Simulation summary

## BaNi2GeSn [I4mm]
DFT-PBE results
cell volume per atom: 22.2 Å³/atom

## ZnTlAlO4 [R3m]
PW91 results
computed band-gap energy: 0.79 eV

## Ti2SiO6 [C2]
DFT (r2SCAN) results
remark: doubtful
average electron effective mass: 1.77 mₑ

## InSb3Se6 [R3m]
PET-MAD-S 1.6 (machine-learned potential) results
remark: doubtful: it includes the strain energy of another functional's geometry
formation energy from the elements: -0.36 eV/atom

## Y2ScAlN4 [R3m], R3m order with 20% unlike pairs
DFT-PBEsol results
lattice parameter along the a axis: 3.250 Å
c-axis lattice parameter: 31.52 Å
volumetric mass density: 5.284 g/cc
avg. NN distance r_NN: 2.268 Å

## Li2W2O7 [P-1], +2% biaxial strain in the (001) plane, other dimensions held
DFT (r2SCAN) results
energy relative to the unstrained structure: 4.425 meV/atom
direction-averaged in-plane stress σ_ip (positive for tension): 3.225 GPa

## K3AgCr2O8 [P-3m1]
DFT-PBEsol results
remark: without LO-TO splitting
highest-frequency Γ mode without LO–TO splitting: 980 cm⁻¹

## ZrMoO5 [I4mm], at 4 GPa
DFT-PBEsol results
relative change in volume ΔV/V_0: -3.130 %

## WS2 [Pa-3], pressure: 1 GPa
rev-vdW-DF2 results
average DOS within approximately ±0.4 eV of the Fermi level: 1.028 states/eV per atom
enthalpy difference with respect to the 2H (trigonal prismatic) structure: 650.0 meV/atom

## Fe9Pt2Pd [P4/mmm]
PET-OMat-S (machine-learned potential) results
cell volume per atom: 13.0 Å³/atom

## TiNiAl2 [I4/mmm], +4.5% strain along [001], no Poisson relaxation
MACE-MPA-0 (machine-learned potential) results
remark: without LO-TO splitting
highest-frequency Γ mode without LO–TO splitting: 300 cm⁻¹

## GeSi3 [P-4m2], (100) biaxial strain, ε = -3%
DFT-PBE results
energy relative to the unstrained structure: 23.22 meV/atom
direction-averaged in-plane stress σ_ip (positive for tension): -5.953 GPa

## BiSbSe3 [Pnma]
r2SCAN+D4 results
computed direct gap E_g,dir: 1.216 eV

## TaGe2 [I4/mmm]
DFT (r2SCAN) results
wavenumber of the lowest-lying optical phonon at the Brillouin zone centre (negative if imaginary): 163.1 cm⁻¹

## Ta3WN4 [Imm2], -1% biaxial strain in the (010) plane
SevenNet-l3i5 (machine-learned potential) results
cell volume per atom: 10.6 Å³/atom

## Cs2YAgF6 [Fm-3m], (110) biaxial strain, ε = +4.5%
PET-MAD-S 1.6 (machine-learned potential) results
energy relative to the unstrained structure: 12.37 meV/atom
direction-averaged in-plane stress σ_ip (positive for tension): 2.135 GPa

## CdHgTe2 [P4/mmm]
PBEsol+D3(BJ) results
average DOS within approximately ±0.2 eV of the Fermi level: 0.482 states/eV per atom
⟨v_F⟩: 6.969 10⁵ m/s

## Co2Te3O9 [P63/m]
PBE+U results
lattice parameter along the a axis: 8.268 Å
c-axis lattice parameter: 7.416 Å

## CdCuZnTe3 [Imm2], uniaxial strain ε = +1% along [010]
PET-MAD-S 1.6 (machine-learned potential) results
energy relative to the unstrained structure: 0.366 meV/atom
applied uniaxial stress (σ > 0 for tension): 0.408 GPa

## half-Heusler TiNiSb
DFT-PBE results
incompressibility: 125 GPa

## ScMn6Sn6 [P6/mmm], ferromagnetic order
LDA (VWN) results
average DOS within approximately ±0.4 eV of the Fermi level: 0.602 states/eV per atom
spin polarisation near the Fermi level: -9.12 %
maximum spin magnetic moment on a single atom: 2.196 μ_B
experimental value: ScMn6Sn6 (P6/mmm): ordered moment 2.15 μB (powder, for Mn, 2 K, neutron diffraction)

## Sn2PbSeTe2 [P3m1]
GLLB-SC results
remark: doubtful
directionally averaged hole effective mass (harmonic mean): 0.092 mₑ

## CsCl-type TiRu
DFT (r2SCAN) results
incompressibility: 231 GPa

## zinc-blende GaAs [F-43m], +2% biaxial strain in the (110) plane
PBE+D3 results
cell volume per atom: 24.5 Å³/atom
experimental value: unstrained GaAs (F-43m): volume 22.59 Å³/atom (diffraction)

## wurtzite MgTe [P63mc], uniaxial strain ε = +1% along [1-100]
PET-OMAD-S (machine-learned potential) results
energy relative to the unstrained structure: 0.332 meV/atom
applied uniaxial stress (σ > 0 for tension): 0.323 GPa

## ZrTiSe4 [I-4m2], +3% strain along [100], no Poisson relaxation
PET-MAD-S 1.6 (machine-learned potential) results
energy relative to the unstrained structure: 11.50 meV/atom
applied uniaxial stress (σ > 0 for tension): 4.743 GPa

## Ta4AlC3 [P63/mmc]
DFT-PBE results
volumetric mass density: 12.64 g/cc
avg. NN distance r_NN: 2.282 Å
lattice parameter along the a axis: 3.137 Å
c-axis lattice parameter: 24.26 Å
average distance from the Ta site to its first coordination shell: 2.213 Å
experimental value: density 13.2 g/cm³ (β (413 MAX phase), theoretical density from lattice parameters), a = 3.1, c = 24.1 Å (α)

## In4AlBAs6 [C222]
DFT-PBE results
cell volume per atom: 25.3 Å³/atom

## BiSbTe3, atomically thin sheet
DFT-PBE results
ionization potential: 5.19 eV

## Ge3Sn8C3 [Cm]
PBE+D3(BJ) results
cell volume per atom: 24.0 Å³/atom

## Pb2ZrTiO6 [P4/mmm], pressure: 9 GPa
DFT (r2SCAN) results
remark: doubtful
average electron effective mass: 0.78 mₑ

## Zr2Pd5Zn5 [Cm]
DFT (r2SCAN) results
cell volume per atom: 16.1 Å³/atom